DFT results

At the MACE-MPA-0 (machine-learned potential) level, IrZr in Pmma shows a volume of 18.1 Å³ per atom. Experimentally, IrZr (Pm-3m) has a volume of 18.26 Å³/atom (diffraction).

At the SevenNet-l3i5 (machine-learned potential) level, AuV in P4/mmm shows a volume of 15.8 Å³ per atom.

At the rVV10 level, C2Cl4N3P in Cmcm (at 0.5 GPa) shows a volume of 18.4 Å³ per atom.

According to DFT (r2SCAN), CuCaO2 in Cmmm has a volume of 11.7 Å³ per atom.

According to rVV10, C18H4Br4N4S4 in P-1 has a volume of 14.2 Å³ per atom.

At the DFT (LDA) level, D022-Al3Mg in I4/mmm shows a volume of 17.0 Å³ per atom.

At the MACE-MPA-0 (machine-learned potential) level, HgPb4S5 in R-3m shows a volume of 25.9 Å³ per atom.

At the AM05 level, neptunium monophosphide (NpP) in Fm-3m shows a volume of 20.7 Å³ per atom.

At the PET-MAD-S 1.6 (machine-learned potential) level, Co6Hf3B3Si2Ge in Fmm2 (-1.5% equibiaxial strain in (001)) shows a volume of 11.5 Å³ per atom.

At the BEEF-vdW level, Ni2Pt in P-3m1 shows a volume of 13.0 Å³ per atom.

According to MACE-MPA-0 (machine-learned potential), CoRhMnSi in F-43m has a volume of 12.4 Å³ per atom.

At the DFT (r2SCAN) level, Ta2Sr3NaO9 in P-3m1 shows a volume of 13.7 Å³ per atom.